Simulation summary

Calculations on monoclinic CdMg₃ZnS₂Te₃ (Cm) (-2.4% (001) biaxial strain, out-of-plane dimension fixed) with DFT (r2SCAN) yield a computed VBM–CBM gap of 1.82 eV.
Calculations on trigonal Hg₄BiSb₇ (P3m1) with DFT (PBEsol) yield a computed VBM–CBM gap of 0.00 eV.
With PBEsol+D3, we obtain for cubic BaCaAuP (F-43m) an electron band mass of 0.12 m_0.
With DFT (PBEsol), we obtain for orthorhombic TiTaRuAl₃ (Amm2) (remark: without LO-TO splitting) a maximum zone-center phonon frequency (no LO-TO splitting) of 366 1/cm.
Calculations on Ga2Al3P4As (Imm2) (at 8 GPa) with hybrid DFT (HSE06) yield a minimum optical phonon frequency ω_min at the Γ point (imaginary modes negative) of 76.26 1/cm.
Calculations on rhombohedral ordered Sc₀.₅Al₀.₅N (R3m) ((0001) in-plane biaxial strain of +1%) with BEEF-vdW yield a cell volume per atom of 12.9 Å3/atom.
With DFT (PBEsol), we obtain for orthorhombic Sc₅AlN₆ (Pmmm) a Hill shear modulus of 162.4 GPa, a VRH-averaged elastic modulus E of 390.0 GPa, a VRH Poisson's ratio of 0.200, a polycrystalline P-wave velocity of 10.00 km/s, an isotropic aggregate VS of 6.122 km/s and an elastic Debye temperature θD of 912.6 K.
With DFT (r2SCAN), we obtain for tetragonal ScCoFeGe₂ (I-4m2) ((001) in-plane biaxial strain of -1.5%) a unit-cell edge length a of 3.828 Å, a unit-cell parameter c of 9.836 Å, a density of 7.027 g/cc, a mean nearest-neighbour distance of 2.413 Å, a smallest first-neighbour distance of cobalt of 2.272 Å and a maximum first-shell Co–neighbour separation r_max of 2.272 Å.
Calculations on orthorhombic LaHfGa₂ (Cmmm) with rVV10 yield a density of electronic states g(E) within roughly 0.4 eV on either side of the Fermi level of 0.819 states/eV per atom.
Calculations on hexagonal Ti₆PtAs₂ (P-62m) with DFT (PBEsol) yield an elastic tensor component C33 of 210.3 GPa, an elastic tensor component C44 of 95.38 GPa, a VRH Poisson's ratio of 0.283, a polycrystalline P-wave velocity of 5.939 km/s, an isotropic aggregate VS of 3.269 km/s and an elastic Debye temperature θD of 431.5 K.
Calculations on AgAlSe2 (I-42d) (on the lattice of AgAlS2) with rev-vdW-DF2 yield a computed VBM–CBM gap of 1.67 eV. In experiments on unstrained AgAlSe2 (I-42d), the band gap is 2.55 eV.
Calculations on rhombohedral GaAsO₃ (R3m) with hybrid DFT (HSE06) (remark: doubtful: it includes the strain energy of another functional's geometry) yield a heat of formation of -1.49 eV per atom.
Calculations on rhombohedral In₆GaP₄As₃ (R3m) with DFT (r2SCAN) (remark: without LO-TO splitting) yield a maximum zone-center phonon frequency (no LO-TO splitting) of 333 1/cm.
With DFT (PBEsol), we obtain for tetragonal BaSr₂PbSb₂O (I4mm) (remark: doubtful) a mh* (harmonic average over directions) of 0.241 m_0.
With MACE-MPA-0 (machine-learned potential), we obtain for cubic Mg₂AuRh (Fm-3m) a heat of formation of -0.56 eV per atom.
Calculations on tetragonal ZrTi₂CdIn₂ (I4/mmm) with DFT (r2SCAN) yield a heat of formation of -0.22 eV per atom.